Formula  Space group  Case  experiment  Method  Remark  Result
Mg2CuZnS4  P4mm  -  -  DFT-PBEsol  -  energy of formation -0.87 eV/atom
Ti3V2N5  Immm  -0.5% uniaxial strain along [100]  -  DFT-r2SCAN  -  longest distance from V to its first shell of neighbours 2.100 Å; mean transverse strain 0.133 %
monoclinic MoW7  C2/m, no. 12  uniaxial strain ε = -0.8% along [010]  -  EAM (force field)  -  energy relative to the unstrained cell 1.267 meV/atom; uniaxial stress, positive in tension -3.185 GPa
monoclinic SnZrS2Se2  Pm, no. 6  -  -  SCAN  doubtful: it includes the strain energy of another functional's geometry  energy of formation -0.99 eV/atom
orthorhombic BTO  -  ε_biax = -2.4% in the (001) plane  unstrained BaTiO3 (Amm2): volume 12.87 Å³/atom (diffraction)  rigid-ion Morse (force field)  doubtful  volume 12.4 Å³/atom
rhombohedral Al2GaScO6  R3, no. 146  -  -  MACE-MPA-0+D3(BJ) (machine-learned potential)  -  shear modulus (Hill average) 103.5 GPa; Young's modulus (Hill average) 266.9 GPa; elastic constant C11 380.5 GPa; elastic constant C12 164.9 GPa; elastic constant C13 122.0 GPa; elastic constant C33 329.7 GPa
La2ScAlO6  P4/mbm  -  -  RPBE  doubtful: it includes the strain energy of another functional's geometry  energy relative to the I4/m order 12.01 meV/atom
rhombohedral IrAl  R-3m, no. 166  -  -  DFT (LDA)  -  density of states within about 0.2 eV of the Fermi level 0.509 states/eV per atom; mean Fermi velocity 7.052 10⁵ m/s
chalcopyrite magnesium silicon nitride  -  -  MgSiN2 (wurtzite-type superstructure, orthorhombic, Pna21): band gap 5.6 eV (powder, X-ray absorption and emission spectroscopy)  HSE06@PBE  -  calculated band gap 4.76 eV
TiZrHf2S8  -  freestanding sheet  -  DFT-PBEsol  -  mean electron mass 0.53 m_e
Al2PSb  P-4m2  -  -  DFT (LDA)  -  calculated band gap 0.54 eV
hcp Au  P63/mmc  -  -  DFT-PBE  -  density of states within about 0.2 eV of the Fermi level 0.310 states/eV per atom; mean Fermi velocity 12.83 10⁵ m/s